Calculated properties

Bi2MnSe2Te2 (#160), +2% biaxial strain in the (0001) plane, other dimensions held by rev-vdW-DF2 → net magnetic moment 0.71 μB per atom
ordered MoS0.25Se1.75 (#8), +0.8% uniaxial strain along [010] by LDA (remark: doubtful) → mean electron effective mass 0.53 electron masses
Al2YTiO6 (#164), +2.25% shear strain between [1-100] and [0001] by WC → spin polarisation near the Fermi level 100 %, largest spin moment on one atom 0.910 μB
NiPdGe2Co4O8 (#12) by PBE → volume 10.4 Å³ per atom
HfMoN2 (P-6) by PBE → volume 11.8 Å³ per atom
cubic SrSnO3 (Pm-3m) by r2SCAN+D3(BJ) (remark: doubtful: it includes the strain energy of another functional's geometry) → formation energy -2.55 eV per atom
Pd2SrAs2 (#139) by LDA → volume 19.0 Å³ per atom
ordered Sn0.25Ge0.75S (#6) by GW (G0W0 from PBEsol) → computed smallest direct gap 1.559 eV [observed: Sn0.25Ge0.75S (Pnma): smallest direct gap 1.43 eV (nanostructure, diffuse reflectance)]